Simulation summary

Formula & Space group & System & Theory & Remark & Result & lab value \\
\hline
sodium manganese trifluoride & Pm-3m, #221 & - & GGA-PBE & not the ground state & computed energy gap 0.19 eV & - \\
TaBiBa2O6 & R-3, #148 & - & r²SCAN & doubtful: the cell is unstable against strain in DFT & stiffness matrix element C11 115.9 GPa; stiffness matrix element C12 214.7 GPa; stiffness matrix element C13 95.40 GPa; stiffness matrix element C33 191.2 GPa; stiffness matrix element C44 -49.11 GPa & - \\
δ-cesium lead triiodide & Pnma, #62 & - & GGA-PBEsol & - & volume 43.8 Å³/atom & volume 44.39 Å³/atom (293 K, diffraction) \\
Al2B4N5P & Cm, #8 & - & r2SCAN+rVV10 & - & lattice parameter a 14.54 Å; b-axis length 2.574 Å; c lattice constant 8.326 Å; ρ 2.289 g/cm³; average nearest-neighbor distance 1.545 Å; conventional unit cell angle β 112.6 degrees & - \\
niobium phosphide & I4_1md, #109 & -3% (001) biaxial strain & revPBE & - & E_strain 33.43 meV/atom; average of the two in-plane principal stresses (tension taken as positive) -11.20 GPa & - \\
InYN2 & R-3m, #166 & - & GW (G0W0 from PBE) & - & computed energy gap 2.33 eV & - \\
In2CaSi2 & P4mm, #99 & -1% (001) biaxial strain & GGA-PBEsol & - & E_strain 2.050 meV/atom; average of the two in-plane principal stresses (tension taken as positive) -1.078 GPa & - \\
PbSn2La & P4/mmm, #123 & - & GGA-PBE & - & volume 28.9 Å³/atom & - \\
Pb3S2Se & C2/m, #12 & shear strain of +4.5% between the [001] and [010] directions & GGA-PBE & - & E_strain 3.399 meV/atom; τ_shear 0.862 GPa & - \\
Al2GaInN4 & P-42m, #111 & uniaxial strain ∥ [001]: +0.8% & GGA-PBEsol & - & lattice parameter a 4.549 Å; c lattice constant 4.583 Å; ρ 5.158 g/cm³; average nearest-neighbor distance 1.946 Å; shortest Al–neighbor distance in the first coordination shell 1.914 Å; maximum distance from Al to its first-shell neighbors 1.914 Å & - \\
SnSi5C6 & Cm, #8 & -1% (001) biaxial strain & GGA-PBE & - & volume 11.1 Å³/atom & - \\
NbGaPb2O6 & Amm2, #38 & - & GGA-PBEsol & doubtful & effective mass of electrons 2.18 m₀ & - \\